[HSE06] palladium platinum selenide (PdPtSe2) [Pmna]: theoretical energy gap = 0.43 eV
[r2SCAN+rVV10] gold scandium oxide (AuScO2) [R-3m]: net spin moment = 0.00 μ_B/atom
[r2SCAN] Ti4Co2AgIn4 intermetallic [P2/m]: elastic shear modulus = 56 GPa, elastic modulus = 142 GPa
[r2SCAN] potassium magnesium cadmium bromide (K2MgCdBr6) [C2/m]: net spin moment = 0.00 μ_B/atom
[PBE] pyrite-type silicon diphosphide: formation energy = -0.14 eV per atom
[r2SCAN+U+rVV10] iron chloride (Fe3Cl7) [P1]: mass per unit volume = 3.10 g/cm³, E_hull (compound itself excluded from the hull) = 22 meV per atom
[PBEsol+DMFT at 600 K, paramagnetic] yttrium iron bromide (YFeBr) [P-3m1]: m*/m_band (DMFT) = 1.7, DMFT Sommerfeld coefficient per mole of formula units = 13.1 mJ/(mol K²), maximum instantaneous local moment along a single axis (DMFT) = 1.88 μ_B, largest long-lived local moment along one axis in paramagnetic DMFT = 0.7 μ_B, band gap of the paramagnetic state from DMFT = 0.0 eV
[r2SCAN] vanadium molybdenum hydride (VMo3H4) [P63/mmc], ISPIN = 1: formation energy = -0.02 eV per atom
[r2SCAN] osmium iridium beryllium boride (Os3Ir2Be3B) [Amm2]: net spin moment = 0.00 μ_B/atom
[r2SCAN] AsPS4 [Cc]: net spin moment = 0.00 μ_B/atom
[r2SCAN] CoTeSe [P21/c]: mass per unit volume = 7.40 g/cm³, E_hull (compound itself excluded from the hull) = 8 meV per atom, energy of cohesion = 3.42 eV per atom, density of states at the Fermi energy = 0.28 per eV per atom
[r2SCAN] CuAu-ordered Ga2SbAs [P-4m2]: formation energy = -0.31 eV per atom
[r2SCAN+rVV10] Ca2BeOsN4 [I-4], no spin: elastic shear modulus = 60 GPa, elastic modulus = 157 GPa
[PBE] Eu2Mn2S3I2 [P-3m1]: net spin moment = 0.44 μ_B/atom
[r2SCAN] uranium hafnium nitride (UHf3N4) [I4/mmm]: V/N = 12.3 Å³ per atom
[r2SCAN] copper scandium sulfide (CuScS2) [P3m1]: V/N = 18.2 Å³ per atom [measured: volume 18.40 Å³/atom (diffraction)]